Computed values

compound  symmetry  case  functional  remark  result  measured
Sc4GeN3  P63/mmc  -  Meep, on r²SCAN  -  wire-grid extinction ratio at 193 nm 28.0 dB; wire-grid transmittance at 193 nm 28 %  -
SmCuSb2  P4/nmm, #129  (102) facet  r²SCAN  -  work function 4.0 eV  -
Zr5O2N  C2/c, #15  (11-3) facet  r²SCAN  -  surface energy 1.8 J/m2  -
CdIn2GeN4  Pmn2_1, #31  -  HSE06+D3  -  calculated least direct gap 1.56 eV; density 7.03 g/cm³; energy above competing phases 17 meV/atom  -
O'3-NaNiO2  -  temperature: 300  Boltzmann equation in the hybrid HSE06  -  mean width of the phonons, as a share of their frequency, at 300 K by the Boltzmann equation in HSE06 1.74 %; share of the lattice thermal conductivity that is tunnelling between modes at 300 K by the Boltzmann equation in HSE06 1.20 %  -
Hf6CN2  P-31m, #162  (0001) facet  r²SCAN  -  work function 4.7 eV  -
NiGa5  I4/mcm, #140  (211) facet, ISPIN = 1  PBEsol  -  work function 4.3 eV  -
CuCdGaS3  Cm, #8  temperature: 300, mass of: Cd, mass: 69.7  Boltzmann equation in r²SCAN, with Cd's mass set to 69.7  -  mean lattice thermal conductivity at 300 K by the Boltzmann equation in r2SCAN, with one element's mass changed 6.75 W/(m K); lattice thermal conductivity in its best direction at 300 K by the Boltzmann equation in r2SCAN, with one element's mass changed 7.75 W/(m K); lattice thermal conductivity in its worst direction at 300 K by the Boltzmann equation in r2SCAN, with one element's mass changed 5.86 W/(m K); ratio of the best direction's lattice thermal conductivity to the worst's at 300 K by the Boltzmann equation in r2SCAN, with one element's mass changed 1.32; mean lattice thermal conductivity with one isotope of each element at 300 K by the Boltzmann equation in r2SCAN, with one element's mass changed 6.81 W/(m K); mean width of the phonons, as a share of their frequency, at 300 K by the Boltzmann equation in r2SCAN, with one element's mass changed 2.69 %  -
Cd3AsI2Cl  Pm, #6  -  r²SCAN+rVV10  -  density 5.08 g/cm³; energy above competing phases 38 meV/atom; cohesive energy 2.24 eV/atom  -
SrLa2O4  Pnma, #62  (001) facet  r²SCAN  -  surface energy 0.7 J/m2  -
o-Zr3N4  -  -  r²SCAN  -  formation energy -1.7 eV/atom  -
SrRh2Ge2  I4/mmm, #139  (105) facet  r²SCAN  -  work function 3.2 eV  -
NaBS2  R-3c, #167  -  r²SCAN  -  volume 20 Å³/atom  volume = 20.65 Å³/atom (diffraction)
KSr2BiO5  Immm, #71  -  r²SCAN  -  calculated band gap 1.8 eV  -
Zn2Ge2AsP3  C2, #5  (100) facet  r²SCAN  -  surface energy 0.9 J/m2  -
LaAg10Al2  Fmmm, #69  -  r²SCAN  -  formation energy -0.1 eV/atom  -
CdTe  -  -  r²SCAN  -  bulk modulus 40 GPa  bulk modulus = 42.4 GPa
GdZn  Pm-3m, #221  -  r²SCAN  -  density 8.03 g/cm³; energy above competing phases -13 meV/atom; cohesive energy 3.09 eV/atom; states at Fermi level 0.62 per eV per atom  density = 7.923 g/cm³ (CsCl type, powder, 302 K, X-ray diffraction)
Ca3Ni2Sn7  Cmmm, #65  -  r²SCAN+rVV10  -  density 6.22 g/cm³; energy above competing phases 25 meV/atom; cohesive energy 3.87 eV/atom; states at Fermi level 0.47 per eV per atom  -
Cu2CdSnTe3S  Cm, #8  -  Boltzmann equation in r²SCAN+rVV10  -  share of the lattice thermal conductivity that is tunnelling between modes at 300 K by the Boltzmann equation in r2SCAN 1.81 %; ratio of the best direction's lattice thermal conductivity to the worst's at 300 K by the Boltzmann equation in r2SCAN 1.33; lattice thermal conductivity in its worst direction at 300 K by the Boltzmann equation in r2SCAN 3.29 W/(m K); mean width of the phonons, as a share of their frequency, in r2SCAN with dispersion forces at 300 K 2.1 %; mean lattice thermal conductivity at 300 K by the Boltzmann equation in r2SCAN 3.92 W/(m K)  -
CaAs2O6  P-31m, #162  -  r²SCAN  -  lattice thermal conductivity along a at 300 K by the Boltzmann equation in r2SCAN 21.76 W/(m K); lattice thermal conductivity along b at 300 K by the Boltzmann equation in r2SCAN 21.76 W/(m K); lattice thermal conductivity along c at 300 K by the Boltzmann equation in r2SCAN 7.81 W/(m K); free path beyond which half of the heat is carried at 300 K by the Boltzmann equation in r2SCAN 34.9 nm; mean lattice thermal conductivity with one isotope of each element at 300 K by the Boltzmann equation in r2SCAN 17.26 W/(m K); share of the heat-carrying phonons' scattering that is by four-phonon collisions at 300 K by the Boltzmann equation in r2SCAN 3.4 %  -
Ag3Zn2SbO6  R-3c, #167  -  Kwant, on bands from HSE06 with spin-orbit coupling  -  peak forward tunnelling current -5 log₁₀ of A/cm²; tunnelling resistance at zero bias 2.9 log₁₀ of Ω cm²; tunnelling current at a reverse bias of 0.3 V -0.7 log₁₀ of A/cm²  -
orthorhombic MgGeN2  Pna2_1, #33  (100) facet  r²SCAN+rVV10  -  ionization potential 5.0 eV  -
wulfenite (PbMoO4)  I41/a  -  Boltzmann equation in the hybrid HSE06  -  share of the lattice thermal conductivity that is tunnelling between modes at 300 K by the Boltzmann equation in HSE06 40.52 %; ratio of the best direction's lattice thermal conductivity to the worst's at 300 K by the Boltzmann equation in HSE06 1.14; lattice thermal conductivity in its worst direction at 300 K by the Boltzmann equation in HSE06 0.80 W/(m K); mean width of the phonons, as a share of their frequency, at 300 K by the Boltzmann equation in HSE06 7.95 %; mean lattice thermal conductivity in HSE06 at 300 K 0.881 W/(m K)  thermal conductivity = 1.5 W/(m K) (same along a and c)
lithiowodginite (LiTa3O8)  -  -  r²SCAN+rVV10  -  largest acousto-optic figure of merit for longitudinal sound 3.71 10⁻¹⁵ s³/kg; largest Brillouin figure n⁷p²/ρv 194 10⁻⁹ m² s/kg; change of the mean refractive index with pressure 2.87 10⁻³ per GPa; largest stress-optic coefficient 8.57 per TPa  -
Al2SiTe  I-42d, #122  -  AMSET without the carriers' screening of phonons (r²SCAN's bands fitted to HSE06's, with spin-orbit coupling)  -  share of polar phonons in the pure crystal's scattering of holes at 600 K 88 %; ratio of the best axis's peak power factor with holes at 600 K by AMSET to the worst axis's at that doping 1.1; peak power factor with holes at 600 K by AMSET along the best axis 33.3 μW/(cm K²); conductivity with 10¹⁹ holes per cm³ at 600 K by AMSET 69 S/cm; mobility with 10¹⁹ holes per cm³ at 600 K by AMSET 43 cm²/(V s)  -
BaGa4O7  C2/c, #15  -  HSE06  -  calculated least direct gap 4.25 eV; density 4.85 g/cm³; energy above competing phases -8 meV/atom  -
Li7TaO6  R3, #146  -  HSE06  without LO-TO splitting  highest zone-center phonon 768 cm-1  -
YZr4N5  I4/m, #87  -  r²SCAN  -  resistivity at 300 K of a square wire 8 nm wide in r2SCAN, with any correction for spin-orbit coupling 24.7 μΩ cm; Drude lifetime of the electrons at 300 K in r2SCAN, with any correction for spin-orbit coupling 5.3 fs; phonon-limited resistivity at 77 K by Ziman's formula in r2SCAN, with any correction for spin-orbit coupling 1.65 μΩ cm; plasma energy in r2SCAN, with any correction for spin-orbit coupling 7.08 eV; rise of the phonon-limited resistivity with temperature at 300 K in r2SCAN, with any correction for spin-orbit coupling 0.430 % per K; ratio of the highest to the lowest resistivity by direction in r2SCAN, with any correction for spin-orbit coupling 1.08  -
Ga2GeSe  I-42d  -  HSE06  -  least vertical distance from the electrons' band to the next, near its edge, in HSE06, up to 5 eV 0.82 eV  -
MgGa2SnAs4  I-42m, #121  -  G0W0 from r²SCAN, with spin-orbit coupling where it matters, averaged at 300 K, over all directions  -  mean hole mass by G0W0 0.47 mₑ  -
rhombohedral LaAlO3  R-3c  -  r²SCAN+rVV10  -  calculated band gap 4.3 eV  band gap = 5.6 eV (perovskite)